Calculated properties

[GGA-PBEsol] orthorhombic Fe4O3F5 in Amm2, No. 38 (remark: doubtful): density of states within about 0.4 eV of the Fermi energy = 0.388 states/eV per atom, DOS spin polarization near E_F = -7.36 %
[PET-OMat-S (machine-learned potential)] monoclinic NbW2Ta in P2/m, No. 10, -2.4% biaxial strain in the (001) plane: strain energy E_s = 17.32 meV/atom, average in-plane normal stress (+ tensile, − compressive) = -7.123 GPa
[MACE-MPA-0 (machine-learned potential)] monoclinic TaVSe5 in Pm, No. 6: Hill shear modulus = 4.90 GPa, Young's modulus (Voigt–Reuss–Hill average) = 12.16 GPa, Poisson's ratio ν_H in the Hill approximation = 0.242, polycrystalline longitudinal sound velocity = 1.738 km s⁻¹, aggregate shear-wave velocity V_S = 1.014 km s⁻¹, Debye temperature (elastic) = 106.3 K
[r²SCAN] α-CuInSe2: volume per atom = 25 Å³ per atom; vs measured: volume 24.29 Å³/atom (diffraction)
[PET-OMat-S (machine-learned potential)] rhombohedral TiNbCo4 in R-3m, No. 166, +2.25% shear strain between [1-100] and [0001]: strain energy E_s = 1.893 meV/atom, shear stress τ = 2.135 GPa
[revPBE] Na3SbTe4 in Pm-3m (remark: doubtful: it includes the strain energy of another functional's geometry): formation energy from the elements = -0.2 eV atom⁻¹
[optB88-vdW] monoclinic CdMnSSe in Cm, No. 8: hole effective mass (harmonic mean over directions) = 0.306 mₑ, maximum atom-resolved spin moment = 4.505 μB
[PET-MAD-S 1.6 (machine-learned potential)] orthorhombic LaPt2GeGa in Pmm2, No. 25 (remark: without LO-TO splitting): highest phonon wavenumber at q = 0 (without LO–TO splitting) = 202 1/cm
[GGA-PBEsol] Ga8SnGeO16 in P-1, -3% biaxial strain in the (010) plane (remark: doubtful): hole effective mass (harmonic mean over directions) = 3.047 mₑ
[GGA-PBEsol] BiTaS2Se2, ultrathin sheet (remark: doubtful): density of states within about 0.2 eV of the Fermi energy = 0.204 states/eV per atom
[GGA-PBEsol] rhombohedral Ge9Si in R3m, No. 160, -0.5% biaxial strain in the (0001) plane: strain perpendicular to the (0001) plane = 0.188 %
[optB86b-vdW] monoclinic Co4TiZrSi4 in C2/m, No. 12: density of states within about 0.2 eV of the Fermi energy = 0.537 states/eV per atom
[GGA-PBEsol] tetragonal Co2TlS2 in I4/mmm, No. 139: formation energy from the elements = -0.4 eV atom⁻¹
[GGA-PBEsol] tetragonal Ni2Cu2N in P4/mmm, No. 123, +1.6% uniaxial strain along [110]: cell parameter a = 3.784 angstrom, lattice constant c = 3.633 angstrom, theoretical density = 8.255 g/cc, mean nearest-neighbour distance = 2.008 angstrom, shortest Ni–neighbor distance in the first coordination shell = 1.816 angstrom, maximum first-shell bond length around nickel = 2.709 angstrom
[r²SCAN] orthorhombic LaCuGa2 in Cmmm, No. 65, at 9 GPa: density of states within about 0.2 eV of the Fermi energy = 0.657 states/eV per atom
[r²SCAN] monoclinic CoPt2NiGe4 in Pm, No. 6, +0.8% uniaxial strain along [100]: maximum first-shell bond length around platinum = 3.002 angstrom, ⟨ε_⊥⟩ = -0.311 %